AlSbSiSe (P3m1); HSE06+D3(BJ); calculated smallest direct gap 1.726 eV
LiTaRuGe (F-43m); HSE06; calculated smallest direct gap 2.237 eV
MgZn$_{2}$O$_{3}$ (Cmc2$_{1}$, #36); HISS+SOC; calculated smallest direct gap 4.077 eV; vs experiment: MgZn2O3 (alloy, P63mc): band gap 3.99 eV (film, optical transmission)
AuCd$_{2}$AlS$_{4}$ (I$\bar{4}$2m, #121); HSE06; calculated smallest direct gap 1.838 eV
LiCa$_{4}$B$_{3}$N$_{6}$ (Im$\bar{3}$m, #229), in the LiSr$_{4}$B$_{3}$N$_{6}$ lattice; r2SCAN0; calculated smallest direct gap 4.531 eV
Tl$_{3}$TeBr (C2/m, #12); HSEsol; calculated smallest direct gap 1.187 eV
Li$_{3}$NbO$_{4}$ (I$\bar{4}$2m, #121); HSE06; calculated smallest direct gap 7.093 eV; hole mass (harmonic mean over directions) 1.987 m_e; shear modulus (Hill average) 34.71 GPa; Young's modulus (Hill average) 88.22 GPa; elastic constant C11 89.84 GPa; elastic constant C12 51.22 GPa
Al$_{2}$NP (P3m1, #156); r2SCANh; calculated smallest direct gap 0.742 eV
AgPb$_{2}$Br$_{5}$ (C2/c, #15); M06-SX; calculated smallest direct gap 3.472 eV
K$_{2}$BaSrI$_{6}$ (R3, #146), biaxial ε$_{∥}$ = -1.5%, (0001) plane; r2SCAN0; calculated smallest direct gap 6.183 eV
Na$_{2}$BeGeSe$_{3}$S (P1, #1), biaxial ε$_{∥}$ = +1.5%, (001) plane; LDA; calculated smallest direct gap 1.991 eV
HfTiS$_{4}$ (P$\bar{3}$m1, #164); HSE06+D3(BJ); calculated smallest direct gap 1.312 eV
spinel MgIn$_{2}$Se$_{4}$; DD-RSH-CAM; calculated smallest direct gap 2.062 eV
HfTi$_{4}$S$_{3}$Se$_{7}$ (P3m1, #156), in the HfSn$_{4}$S$_{3}$Se$_{7}$ lattice; HSE06+D3(BJ); calculated smallest direct gap 0.808 eV
NaIO3 (R3m); GW (G0W0 from PBE); calculated smallest direct gap 4.112 eV
CdGaSbTe (R3m); ωB97X; calculated smallest direct gap 4.464 eV